{"formula": "TiGeO₄", "sg": "Cmmm", "xc": "GW (G0W0@PBE)", "calculated band-gap energy [eV]": 2.73}
{"formula": "Ti2MnFe", "sg": "P4/mmm", "xc": "r²SCAN", "remark": "doubtful: it includes the strain energy of another functional's geometry", "formation energy per atom [eV/atom]": -0.18}
{"formula": "SrPbTi₂O₆", "sg": "Fm3̄m", "xc": "PW91", "bulk modulus [GPa]": 184}
{"formula": "CaZnO2", "sg": "P-4m2", "xc": "MACE-MPA-0+D3(BJ) (machine-learned potential)", "remark": "without LO-TO splitting", "top zone-centre optical mode [cm^-1]": 475}
{"formula": "TiNb₂N₃", "sg": "Immm", "case": "-2% uniaxial strain along [001]", "xc": "PBE", "lattice parameter along the a axis [angstrom]": 3.101, "cell length b [angstrom]": 4.371, "c-axis length [angstrom]": 9.147, "ρ [g/cm^3]": 7.384, "average nearest-neighbour interatomic distance [angstrom]": 2.150, "shortest bond length from Nb to its first coordination sphere [angstrom]": 2.190}
{"formula": "TaNb₂CN₂", "sg": "Imm2", "xc": "PBE", "calculated band-gap energy [eV]": 0.00}
{"formula": "InGa₂Al₃N₆", "sg": "P3m1", "case": "-1% uniaxial strain along [0001]", "xc": "PET-MAD-S 1.6+D3(BJ) (machine-learned potential)", "strain energy Es [meV/atom]": 1.114, "longitudinal stress in uniaxial tension (+) or compression (−) [GPa]": -3.158}
{"formula": "wurtzite GaN", "sg": "P63mc", "experiment": "bulk modulus = 210 GPa (wurtzite, Brillouin scattering)", "xc": "PET-MAD-S 1.6 (machine-learned potential)", "bulk modulus [GPa]": 189}
{"formula": "Hf₂ZrS₆", "sg": "P3̄m1", "case": "-2.25% biaxial strain in the (0001) plane", "xc": "PBE+D3(BJ)", "strain energy Es [meV/atom]": 12.36, "average in-plane normal stress (+ tensile, − compressive) [GPa]": -4.122}
{"formula": "SnC₈Si", "sg": "P1", "case": "P1 order with 80% unlike pairs", "xc": "rev-vdW-DF2", "remark": "doubtful: it includes the strain energy of another functional's geometry", "formation energy per atom [eV/atom]": 0.77}
{"formula": "TiSnS₄", "sg": "P3̄m1", "case": "+1.2% biaxial strain in the (0001) plane", "xc": "PBE+D3(BJ)", "remark": "without LO-TO splitting", "top zone-centre optical mode [cm^-1]": 364}
{"formula": "MoSeTe", "sg": "P63mc", "case": "-0.8% biaxial strain in the (0001) plane", "xc": "PBE+D3(BJ)", "volume [Å3/atom]": 21.4}
{"formula": "YPb₃", "sg": "Pm3̄m", "xc": "PBEsol", "remark": "doubtful", "average Fermi velocity [10⁵ m/s]": 6.481}
{"formula": "BaAu₃Ga₄", "sg": "P4/mmm", "xc": "PBE", "volume [Å3/atom]": 22.3}
{"formula": "TiTaC₂", "sg": "P4/mmm", "case": "+2% uniaxial strain along [100]", "xc": "MACE-MPA-0 (machine-learned potential)", "remark": "without LO-TO splitting", "top zone-centre optical mode [cm^-1]": 586}
{"formula": "Se", "sg": "Pbam", "xc": "PET-MAD-S 1.6 (machine-learned potential)", "remark": "doubtful: it includes the strain energy of another functional's geometry", "relative energy E_rel (reference: P3121 structure) [meV/atom]": 185.3}
{"formula": "LiScSe2", "sg": "Imma", "xc": "LDA", "calculated band-gap energy [eV]": 0.72}
{"formula": "Y2PCl3", "sg": "P4/mmm", "xc": "MACE-MPA-0 (machine-learned potential)", "C44 [GPa]": 13.97}
{"formula": "bcc W", "experiment": "volume = 15.85 Å³/atom (diffraction)", "xc": "LDA", "volume [Å3/atom]": 15.5}
{"formula": "tetragonal CsO₂", "xc": "r²SCAN", "average DOS within approximately ±0.2 eV of the Fermi level [states/eV per atom]": 2.295, "average Fermi velocity [10⁵ m/s]": 0.938}
{"formula": "hexagonal ZnS", "case": "started as wurtzite", "experiment": "ZnS (cubic, F-43m): refractive index = 2.36 (polycrystal, at 600 nm, CVD, hot isostatically pressed, multispectral grade); ZnS (sphalerite, F-43m): electronic permittivity = 5.2; ZnS (wurtzite, P63mc): size of the birefringence = 0.02", "xc": "PBE", "minimum optical phonon frequency ω_min at the Γ point (imaginary modes negative) [cm^-1]": 70.25, "direction-averaged optical dielectric constant": 5.869, "directionally averaged long-wavelength refractive index": 2.423, "double refraction (ne − no)": 0.025}
{"formula": "Ir2GeSi", "sg": "P21/m", "xc": "PET-OMat-S (machine-learned potential)", "minimum optical phonon frequency ω_min at the Γ point (imaginary modes negative) [cm^-1]": 80.14}
{"formula": "CdI2-type MgBr₂", "case": "+1% biaxial strain in the (0001) plane, other dimensions held", "xc": "PBE+D3(BJ)", "strain energy Es [meV/atom]": 1.064, "average in-plane normal stress (+ tensile, − compressive) [GPa]": 0.738}
{"formula": "WHf₃O₈", "sg": "P2/m", "xc": "LDA", "average DOS within approximately ±0.4 eV of the Fermi level [states/eV per atom]": 0.401}